Simulation summary

crystal; symmetry; case; functional; remark; result; measured
pair of neutral C and Ga atoms in vacuum; -; lowest electronic state found, the interaction energy over the bare nuclei's repulsion; scalar-relativistic r2SCAN; not checked against measurements; "interatomic screening function at 0.125 Å separation 0.418; interatomic screening function at 0.15 Å separation 0.362; interatomic screening function at 0.2 Å separation 0.273; interatomic screening function at 0.25 Å separation 0.212; interatomic screening function at 0.3 Å separation 0.170; interatomic screening function at 0.35 Å separation 0.139"; -
bare W(110); -; "reaction Hf(NMe2)4 → Hf(NMe2)3* + NMe2* (Hf(NMe2)4 = tetrakis(dimethylamido)hafnium) at a full inhibitor layer of pyridine (bound by pyridine → C5H4N* + ½ H2; 4.7 per nm²), less one molecule per cell,, 1.48 nm² cell, gas at 10 Pa"; transition-state theory on optB88-vdW//r2SCAN+rVV10; "not checked against measurements; the inhibitors move aside, over an unknown barrier; the product can fall back, so it assumes a further step that takes 1 s; with estimated vibrations"; "lg(r_net / s⁻¹) per site, competing pathways excluded, T = 150 °C -30.7; lg(r_net / s⁻¹) per site, competing pathways excluded, T = 250 °C -26.2; lg(r_net / s⁻¹) per site, competing pathways excluded, T = 350 °C -24.1"; -
H–Si(100)(2×1) with one Si–H bond per dimer atom; -; B atom (bonded to 4 H, and to Si of the surface) of intact adsorbed BH3, coverage 0.85 per nm²; r2SCAN+rVV10; -; "shortest B–H bond 1.20 angstrom; B-H bond length (max) 1.31 angstrom; B–Si(surf) bond length 2.24 angstrom; height h above the top non-H atom of the adsorbate-free slab 1.7 angstrom"; -
a Ge vacancy near the interface of pseudomorphic Si0.75Ge0.25 on Si(001); -; 3.4 Å into the Si0.75Ge0.25 from interface 1, at a site bonded to 2 Ge + 2 Si; HSE06; one site in one model; "net spin polarization N↑ − N↓ in charge state +1 1 Bohr magnetons; shortest Si–Ge separation across the vacancy, charge state +1 3.14 angstrom; largest atomic Hirshfeld spin population, on Ge, charge state +1 0.37 Bohr magnetons"; -
bixbyite indium oxide; Ia-3; point defect F_O, charge +1, no free-carrier scattering, 1e20 defects/cm³; r2SCAN + T-matrix and Boltzmann transport; "this method missed its lab check on dopants that give free carriers; the defect's scattering is probably a little low; the change in the bonds probably reaches beyond the atoms calculated"; "κ_L at 200 K 22.4 W m⁻¹ K⁻¹; κ_L at 400 K 9.47 W m⁻¹ K⁻¹; κ_L at 600 K 6.26 W m⁻¹ K⁻¹"; -
gas-phase reaction Ta(NtBu)(NEtMe)3 + SiH4 → Ta(NtBu)H(NEtMe)2 + SiH3(NEtMe); -; -; transition-state theory on ωB97M-V//PBE0-D3(BJ); "not checked against measurements; the saddle lies below the separated products"; "log10 of the pseudo-first-order rate constant in s⁻¹ at 100 Pa of co-reactant and 200 °C -3.8; log10 of the pseudo-first-order rate constant in s⁻¹ at 100 Pa of co-reactant and 300 °C -2.9; log10 of the pseudo-first-order rate constant in s⁻¹ at 100 Pa of co-reactant and 400 °C -2.3"; -
gas-phase dissociative electron attachment e⁻ + SiH3(OSiMe3) → SiH3⁻ + OSiMe3; -; -; ωB97M-V//ωB97X-D3(BJ); not checked against measurements; thermochemical reaction threshold ΔE(0 K) 4.06 eV; -
wurtzite GaN with 2.08% B on the cation sublattice; -; stress-free, one quasi-random Ga47BN48 cell, single domain; r2SCAN+rVV10; not checked against measurements; "stress-form piezoelectric constant (e33) 0.76 C/m2; stress-form piezoelectric constant (e31) -0.43 C/m2; stress-form piezoelectric constant (e15) -0.30 C/m2; piezoelectric modulus e31,f of a laterally clamped film -0.62 C/m2"; -
a-SiO2 with a surface OH coverage of 4.1 per nm²; -; PH3 adsorbed, 1.45 nm² cell; transition-state theory on optB88-vdW//r2SCAN+rVV10; "not checked against measurements; one patch of a glass that a learned potential made; the slab has a lower form"; "Arrhenius activation energy E_a,des for desorption of the intact molecule, T = 250 °C 0.44 eV; log10 of the molecular desorption rate constant in s⁻¹ at 150 °C 9.5; log10 of the molecular desorption rate constant in s⁻¹ at 250 °C 10.5; log10 of the molecular desorption rate constant in s⁻¹ at 350 °C 11.2; log10 of the molecular desorption rate constant in s⁻¹ at 450 °C 11.6"; -
Cs (single atom) / free-standing 1L h-BN with tetravacancy (1 N + 3 adjacent atoms missing); -; where it lands; r2SCAN+rVV10; this method missed its lab check; magnitude of z relative to the sheet midplane 1.96 angstrom; -
cubic ruthenium aluminide (RuAl); Pm-3m; under a constant hydrostatic tension of 2 GPa; RPBE; -; cell length a 3.031 angstrom; RuAl (Pm-3m) at ambient pressure: a = 2.992 Å (quoted from Fleischer et al.)
a 6-atom Sb cluster on bare TiN(111), ending in Ti; -; lowest form found, unreacted with the surface; r2SCAN+rVV10; "this method missed its lab check; a larger cell may hold a lower, longer shape; the slab's magnetism may be an artefact"; "binding energy per atom relative to isolated adatoms (positive = bound) -0.04 eV; average binding energy per atom of the supported cluster, free-atom reference (positive = bound) 4.78 eV; dissociation energy into adsorbed 4-atom and 2-atom clusters -0.37 eV; dissociation energy into adsorbed 3-atom and 3-atom clusters -0.40 eV"; -